Calculated properties

We ran r2SCAN meta-GGA on LaCmAu2 (Pbcm) and found that its formation energy is -0.85 eV per atom.
We ran r2SCAN meta-GGA on Mg2Hf3Ta2N8H2 (R-3m) and found that its volume is 10.5 Å³ per atom.
We ran r2SCAN+rVV10 on AlGe5Bi2 (P1) and found that its net magnetic moment is 0.00 μB per atom.
When YNiCoO4 (Pnma) is calculated with r2SCAN+U, the density is 6.39 g/cm³ and the energy above competing phases is 60 meV/atom.
When HfGa2 (I41/amd) is calculated with r2SCAN meta-GGA, the net magnetic moment is 0.00 μB per atom.
We ran r2SCAN meta-GGA on Zr3Ti2Fe2Pd4Sn5 (P42/nmc) and found that its formation energy is -0.63 eV per atom.
When Cu2PdGeO5 (P-1) is calculated with r2SCAN meta-GGA, the net magnetic moment is 0.00 μB per atom.
When BiGeS4 (P21/c) is calculated with r2SCAN+rVV10, the volume is 24.3 Å³ per atom.
We ran r2SCAN+rVV10 on In3Te4Br (Cc) and found that its bulk modulus is 20 GPa.
When BiSb2S5 (C2) is calculated with r2SCAN+rVV10, the volume is 25.2 Å³ per atom.
When Co3Se4 (C2/m) is calculated with DFT (PBEsol) (remark: the magnetic order is undecided), the largest atomic moment is 0.21 μB, the magnetisation is 0.04 T, the size of the spin polarisation at Fermi level is 20 % and the lead of parallel spins over the best other order is 0.0 meV per magnetic atom.
We ran r2SCAN meta-GGA on CuGa3O6 (P21/m) and found that its density is 5.88 g/cm³, its energy above competing phases is 41 meV/atom and its cohesive energy is 4.63 eV/atom.
When RuReO4 (P-421m) is calculated with r2SCAN meta-GGA, the formation energy is -1.40 eV per atom.
We ran r2SCAN+U on alpha-Sr2VO4 (I4/mmm) and found that its shear modulus is 74 GPa and its Young's modulus is 186 GPa.
As measured, NiB (orthorhombic, Cmcm) has a density of 7.17 g/cm³ (theoretical density from lattice). When NiB (Pmma) is calculated with r2SCAN meta-GGA, the density is 6.79 g/cm³, the cohesive energy is 5.38 eV/atom and the states at Fermi level is 0.431 per eV per atom.
We ran r2SCAN+rVV10 on ZnAl2TaS6 (P3m1) and found that its density is 4.22 g/cm³, its energy above competing phases is 151 meV/atom, its cohesive energy is 4.66 eV/atom and its states at Fermi level is 0.29 per eV per atom.
We ran r2SCAN meta-GGA on Ga2Ge (Cmce) and found that its formation energy is 0.13 eV per atom.
We ran r2SCAN+U on CeClF (P42/mmc) and found that its bulk modulus is 37 GPa.
We ran r2SCAN+rVV10 on Cs8O(N3)3(SeO4)F (-111) (P1) (remark: perhaps lowered by a distortion) and found that its surface energy is 0.26 J/m².
When SrMo2O4 (P4/mmm) is calculated with r2SCAN meta-GGA, the formation energy is -2.31 eV per atom.
We ran r2SCAN+U on Na2CoO3 (Cmc21) and found that its volume is 14.0 Å³ per atom.
We ran r2SCAN meta-GGA on the (11-21) surface of Mn3Rh3Si2B (P-62m) and found that its surface energy is 1.82 J/m².
We ran r2SCAN+rVV10 on Ni2GaAlS5 (Pmc21) (remark: the magnetic order is undecided) and found that its net magnetic moment is 0.00 μB per atom.
As measured, CuCr2O4 (Fddd) has an ordered moment of 2.61 μB (for Cr, 2 K, neutron powder diffraction). As measured, CuCr2O4 (phase not stated) has a saturation moment per atom of 0.1 μB (4.2 K, at 7400 Oe, saturation magnetisation). We ran r2SCAN+U on CuCr2O4 (Pnma) and found that its largest atomic moment is 2.43 μB, its magnetisation is 0.83 T and its lead of parallel spins over the best other order is -93.1 meV per magnetic atom.